First-principles data

V3TeSe in Cmcm; r2SCAN+D3(BJ); E_form: -0.4 eV atom⁻¹
YPd4Cu2Si in R-3m; HSE06; density of states within about 0.2 eV of the Fermi energy: 0.366 states/eV per atom
monoclinic tantalum pentoxide in C2/m, biaxial ε∥ = -0.75%, (010) plane; WC; CBM effective mass: 0.70 m0
VReSe4 in Cm, at 2 GPa; HSE06+D3(BJ); density of states within about 0.2 eV of the Fermi energy: 0.176 states/eV per atom
orthorhombic Cd₄AsSe₂I in Fmm2; HSE06; cell volume per atom: 31 Å³ per atom
Sn5GeSi4 in Cm; PBEsol; cell volume per atom: 27 Å³ per atom
NbSe₂Cl₂, two-dimensional structure, -1% in-plane uniaxial strain perpendicular to the shortest lattice vector; r²SCAN; ionization energy: 5.5 eV
monoclinic ordered Ge₀.₃₇₅Sn₀.₃₇₅Si₀.₂₅ in Cm, biaxial ε∥ = +0.5%, (001) plane; MACE-MPA-0 (machine-learned potential); cell volume per atom: 27 Å³ per atom
cubic KPbTa₂O₆ in Fm-3m, uniaxial strain ε = +2% along [110]; WC; density of states within about 0.2 eV of the Fermi energy: 0.241 states/eV per atom
cubic ScTiMn₄ in F-43m, collinear uudd ordering; BLYP (remark: doubtful: the cell isn't fully relaxed); density of states within about 0.2 eV of the Fermi energy: 1.432 states/eV per atom; highest spin magnetic moment among all atomic sites: 0.647 μB; E − E(FM start): 13.11 meV per Mn atom
cubic tungsten carbide in P2₁3; MACE-MPA-0 (machine-learned potential); E_form: 0.2 eV atom⁻¹ [experiment: WC (hexagonal, P-6m2): formation enthalpy -9.1 kcal/mol]
hexagonal CaMnPH in P6₃mc; PBEsol (remark: not the ground state); net magnetization: 0.9 μB per atom
monoclinic Sr₂IrInO₆ in C2/m, biaxial ε∥ = +1.5%, (001) plane; r²SCAN; density of states within about 0.2 eV of the Fermi energy: 0.380 states/eV per atom; degree of spin polarisation around EF: -99.97 %; highest spin magnetic moment among all atomic sites: 1.169 μB; strain energy Es: 2.830 meV per atom; average in-plane normal stress (+ tensile, − compressive): 2.610 GPa
tetragonal SrAgAl₃Ga₃ in P4mm, biaxial ε∥ = -0.5%, (100) plane; HSE06 (remark: doubtful); density of states within about 0.2 eV of the Fermi energy: 0.235 states/eV per atom
trigonal Cs₂YScSe₄ in P-3m1, biaxial ε∥ = +1.2%, (11-20) plane; HSE06; lattice constant a: 4.176 Å; lattice parameter c: 16.75 Å; D_calc: 4.744 g/cc; mean nearest-neighbor separation: 3.018 Å; shortest Sc–X distance (X in the first shell): 2.783 Å; maximum first-shell bond length around scandium: 2.810 Å
3R-tantalum diselenide in R3m, at 6 GPa; HISS; computed E_gap: 0.0 eV [experiment: TaSe2 (R3m) at ambient pressure: band gap 0 eV (a metal, no gap)]